According to r2SCAN meta-GGA, the (11$\bar{1}$) surface plane of triclinic ZrIr$_{7}$N$_{16}$ in P1, triclinic has a surface energy σ of 1.40 J m⁻².
At the r2SCAN meta-GGA level, the (21$\bar{3}$0) surface plane of hexagonal YPt$_{2}$In in P6$_{3}$/mmc, hexagonal shows a surface energy σ of 1.38 J m⁻².
At the HSEsol level, tetragonal Be$_{8}$Cd$_{7}$PbGe$_{16}$P$_{32}$ in I$\bar{4}$, tetragonal shows a ΔH$_{f}$ of -0.16 eV/atom.
According to r2SCAN meta-GGA, a neutral missing C atom (v$_{\mathrm{C}}$) in tetragonal ordered Hf$_{0.8}$Ti$_{0.2}$C in I4/m, tetragonal has a change in net magnetic moment per vacancy of 0.00 Bohr magnetons.
At the r2SCAN meta-GGA level, the (11$\bar{2}$) surface plane of monoclinic Ti$_{2}$NbC in C2/m, monoclinic shows a vacuum work function of 4.16 eV.
At the r2SCAN meta-GGA level, tetragonal FePd$_{7}$ in I4/mmm, tetragonal shows a V/N of 14.7 Å^3/atom.
At the r2SCAN meta-GGA level, the (112) surface plane of tetragonal Y$_{3}$HfGa$_{12}$ in P4/mmm, tetragonal shows a surface energy σ of 0.98 J m⁻².
At the an optimally tuned hybrid (PBE-based) level, zinc blende ZnO shows a tuned short-range exact-exchange admixture of 26.5 % and a quadratic spread of the Wannier function used to tune the functional of 0.99 Å².
At the r2SCAN meta-GGA level, orthorhombic YCoAl$_{2}$ in Cmcm, orthorhombic shows a V/N of 17.6 Å^3/atom.
At the the study of adsorption in HSE06+D4 (starting from r2SCAN+rVV10's structures) level, the (001) surface plane of orthorhombic HfGeTe$_{3}$ in Pnma, orthorhombic shows an adsorption energy E$_{ads}$ of CO calculated using HSE06 with the D4 dispersion correction of -0.20 eV.
According to r2SCAN meta-GGA, tetragonal RuNbO$_{4}$ in I4$_{1}$md, tetragonal has a ΔH$_{f}$ of -2.12 eV/atom.
At the HSE06 hybrid DFT level, pyroxene CaCoGe$_{2}$O$_{6}$ shows a computed band gap E$_{g}$ of 3.46 eV.
According to r2SCAN meta-GGA, the (121) surface of FeCo2B in Pnma has a vacuum work function of 4.77 eV.
According to G₀W₀@r2SCAN (with r2SCAN's spin-orbit coupling added), orthorhombic Mg$_{2}$ZnO$_{3}$ in Immm, orthorhombic has a computed minimum direct band gap (G0W0+SOC) of 6.45 eV and a computed E$_{g}$,dir − E$_{g}$ (G0W0+SOC) of 0.73 eV.
According to r2SCAN meta-GGA, hexagonal Ba$_{4}$Nb$_{2}$O$_{9}$ in P6$_{3}$/m, hexagonal has a ΔH$_{f}$ of -3.15 eV/atom.
At the r2SCAN meta-GGA level, orthorhombic Ca$_{3}$In$_{2}$O$_{6}$ in Pbam, orthorhombic shows a modulus of elasticity in shear of 54 GPa and a tensile modulus of 139 GPa.
According to a hydrogen-like model (on r2SCAN+rVV10's band mass), an Y-for-Cd substitution (Y$_{\mathrm{Cd}}$) in orthorhombic CdZn$_{4}$Te$_{4}$Se in Imm2, orthorhombic (remark: a hydrogen-like estimate) has a HSE06 donor charge transition level below the conduction band minimum of 0.02 eV and a deepest defect transition level measured from the nearer of the VBM and CBM (HSE06) of 0.02 eV.
According to r2SCAN+rVV10, ScTe3 in Cmcm has a magnetic moment of 0.00 Bohr magnetons per atom.
At the r2SCAN+rVV10 level, the Si interstitial (Si$_{\mathrm{i}}$) in orthorhombic MgHg$_{2}$Se$_{2}$S in Cmc2$_{1}$, orthorhombic (remark: with the framework broken) shows a Si binding energy (one added atom) of -1.77 eV.
At the r2SCAN meta-GGA level, L12 ScAl3 in Pm-3m shows a surface energy for the energetically favored orientation and termination of 1.35 J m⁻² and a work function of the most stable termination of the lowest-energy surface of 4.39 eV.
At the HSE06 hybrid DFT level, monoclinic PbTi$_{3}$O$_{7}$ in P2$_{1}$/m, monoclinic shows a computed band gap E$_{g}$ of 3.41 eV.
According to r2SCAN meta-GGA, tetragonal NiRhAs in P4/nmm, tetragonal has a V/N of 13.1 Å^3/atom. In the lab, NiRhAs (P4/nmm) shows a volume of 13.05 Å³/atom (diffraction).
At the r2SCAN+rVV10, against HSE06's band edges level, V on Ga's site in Ga4SnSb2Se in I-42m shows an acceptor CTL w.r.t. VBM of 0.53 eV and an ionization energy of the deepest defect level, measured from the nearer band edge of 0.14 eV.
According to r2SCAN meta-GGA, BaNiO2 (barium nickel oxide) in Cmcm has a ΔH$_{f}$ of -2.06 eV/atom.
At the r2SCAN meta-GGA level, the (100) surface plane of NaCl-type barium polonide shows an EA (semi-local DFT) of 2.58 eV and an ionization potential (semilocal DFT) of 4.40 eV.
According to r2SCAN meta-GGA, HfZrP in Pnnm has a V/N of 18.8 Å^3/atom.
According to r2SCAN meta-GGA, triclinic AgBi$_{3}$Ta$_{12}$O$_{36}$ in P1, triclinic has a magnetic moment of 0.04 Bohr magnetons per atom.
At the r2SCAN, from the Fermi surface level, TiFe2Al5 in I4/mmm shows a ⟨ω$_{p}$⟩ of 3.25 eV.
At the r2SCAN meta-GGA level, Nb15AgB16 in Cmm2 shows a V/N of 11.4 Å^3/atom.
According to r2SCAN meta-GGA, the (11$\bar{2}$1) surface plane of hexagonal YMgAu in P$\bar{6}$2m, hexagonal (remark: on the MgAu side of (11−21), next to Mg and Y) has a r2SCAN final-state (FS) energy of CH$_{4}$ split into neighbouring adsorbates of -1.18 eV.
According to r2SCAN meta-GGA, the (001) surface plane of tetragonal LiZn$_{2}$GaS$_{4}$ in I$\bar{4}$2m, tetragonal has a surface energy σ of 0.74 J m⁻².
At the r2SCAN meta-GGA level, the (111) surface plane of monoclinic LiCu$_{2}$As$_{2}$ in C2/m, monoclinic shows a surface energy σ of 0.53 J m⁻².